Simulation summary

Compound & Symmetry & System & Functional & Remark & Result & observed \\
\hline
monoclinic Nb3O8W & C2/m & - & r2SCAN+D3(BJ)-ATM & doubtful: it includes the strain energy of another functional's geometry & formation energy from the elements -2.6 eV per atom & - \\
tetragonal CsF4Sc & I-4m2 & - & DFT (LDA) & - & electron band mass 2.57 m_0 & - \\
tetragonal In3Mg & I4/mmm & - & DFT (PBE) & - & density 6.013 g/cc; average nearest-neighbor distance 3.257 Å; length of lattice vector a 4.606 Å; lattice parameter c 9.599 Å; minimum pair distance r_min around In sites 3.257 Å & - \\
monoclinic Ge2SSe3 & C2 & +0.8% uniaxial strain along [001] & HSE06@PBE & - & calculated minimum vertical band gap 2.718 eV & - \\
Ru5Pt3 & P-6m2 & - & DFT (PBEsol) & - & cell volume per atom 14 Å³/atom & - \\
trigonal HgS6Zn5 & P3m1 & - & PET-OMat-S (machine-learned potential) & - & cell volume per atom 21 Å³/atom & - \\
A-type neodymia & - & +1.5% biaxial strain in the (0001) plane, other dimensions held & DFT (PBEsol) & - & net magnetization 1.2 μ_B/atom & - \\
trigonal lutetium oxysulphide (Lu2O2S) & P-3m1 & - & PBE0@PBE & - & calculated VBM–CBM gap 4.9 eV & optical gap = 4.48 eV (at an unstated temperature, by diffuse reflectance, on a powder) \\